r2SCAN+rVV10 predicts that 2H-moly disulfide (P63/mmc) has a volume of 18.2 Å³/atom. In the lab, it shows a volume of 17.86 Å³/atom (diffraction).
r²SCAN gives inverse Heusler CoFe2Ge a volume of 11.5 Å³/atom.
r²SCAN gives Ni2LaH6 (P6/mmm) a magnetic moment of 0.00 μB/atom.
r²SCAN predicts that AlCoLu (Amm2) has a density of 8.64 g/cm³, an energy above competing phases of 32 meV/atom, a cohesive energy of 4.61 eV/atom and a states at Fermi level of 0.55 per eV per atom.
HSE06 gives LaPS (Pnma) a calculated least direct gap of 1.30 eV and a calculated band gap with spin-orbit coupling of 0.74 eV.
r²SCAN predicts that Tm6IO12 (R-3) has a volume of 13.1 Å³/atom.
HSE06 gives Ti3Mn2O8 (P4332) a calculated least direct gap of 3.91 eV, a density of 4.08 g/cm³ and an energy above competing phases of 8 meV/atom.
r²SCAN gives Al8Cu (I4/mmm) a magnetic moment of 0.00 μB/atom.
r²SCAN gives A-type Y2O3 (P-3m1) a magnetic moment of 0.00 μB/atom.
r²SCAN predicts that the (001) surface of Sc2Pt (Pnma) has a surface energy of 1.36 J/m2.
r²SCAN gives Mg4SrGe3 (P4/mmm) a density of 3.70 g/cm³, an energy above competing phases of 0 meV/atom, a cohesive energy of 3.00 eV/atom and a states at Fermi level of 0.10 per eV per atom.
r²SCAN predicts that Fe3PtN (Pm-3m) has a shear modulus of 75 GPa and a Young's modulus of 202 GPa.
r²SCAN gives SnTi2O6 (P-31m) a density of 5.33 g/cm³, an energy above competing phases of 45 meV/atom and a cohesive energy of 6.09 eV/atom.
r²SCAN predicts that Ti5Nb3 (Pmm2) has a shear modulus of 29 GPa and a Young's modulus of 81 GPa.
r²SCAN gives GaCoMg (Imma) (element: Co) a mean screening shift of Co 2p3/2 of -0.66 eV.
r2SCAN+U predicts that Ni5SiO10B2 (Pnma) has a magnetic moment of 0.00 μB/atom.
r2SCAN+rVV10 predicts that NbRu (P4/mmm) has a density of 10.27 g/cm³, an energy above competing phases of 80 meV/atom, a cohesive energy of 6.92 eV/atom and a states at Fermi level of 1.10 per eV per atom.
r²SCAN gives Sm2Co2Ga (Immm) a formation energy of -0.27 eV/atom.
r²SCAN gives the Ti2Ge (1 1 2) surface (I4/mcm) a surface energy of 1.96 J/m2.
diffusion Monte Carlo on cohesion (with LDA's fixed nodes, against r2SCAN) gives strontium magnesium tetrafluoride (C2/c) a correction by diffusion Monte Carlo to the cohesive energy of -0.05 eV per atom.
a learned potential, quasi-harmonic to first order, on a structure that the potential relaxed and DFT didn't predicts that monoclinic zinc tungsten oxide has a mean linear thermal expansion at 300 K by a learned potential of 7.6 10⁻⁶/K, a mean linear thermal expansion from 300 to 1000 K by a learned potential of 8.8 10⁻⁶/K, a mean Grüneisen parameter at 300 K by a learned potential of 1.28 and a thermal pressure coefficient at 300 K by a learned potential of 3.59 MPa/K. Measurements on it find a linear thermal expansion coefficient of 8 10⁻⁶/K (powder, along a, 300 K, synchrotron and neutron diffraction).
r²SCAN gives Sr3As2O6 (P-1) a bulk modulus of 59 GPa.
r2SCAN+U predicts that Li3MnSbO6 (C2) has a density of 4.51 g/cm³ and an energy above competing phases of 40 meV/atom.
AFQMC on cohesion (with the RPA's size correction) predicts that CuBaTeF (P4/nmm) has a cohesive energy by AFQMC of 4.312 eV per atom and a share of the cohesive energy that comes from correlation of 36 %.
r2SCAN+rVV10 gives Ga2BaTe4 (P4/nbm) a density of 5.38 g/cm³, an energy above competing phases of -48 meV/atom and a cohesive energy of 3.55 eV/atom.
r2SCAN+rVV10 gives the antifluorite dilithium oxide (1 1 1) surface a surface energy of 0.76 J/m2.
r²SCAN gives Ti6Ga2N (P4/mmm) a largest atomic moment of 0.67 μB, a magnetisation of 0.00 T, a size of the spin polarisation at Fermi level of 0.00 % and a lead of parallel spins over the best other order of -12 meV per magnetic atom.
r²SCAN gives Zn2BO4H (P21) a magnetic moment of 0.00 μB/atom.
r²SCAN gives Mo3Si4 (I4/mmm) a magnetic moment of 0.00 μB/atom.
r²SCAN predicts that the Fe13Ge2 (0 1 1) surface (P-1) has a surface energy of 2.09 J/m2.
derived from G₀W₀@HSE06 gives InBa4SbO8 (Cmmm) a widening of HSE06's gap by G0W0 of 0.84 eV.
r²SCAN predicts that Ca2BN2Cl (Pnma) has a bulk modulus of 67 GPa.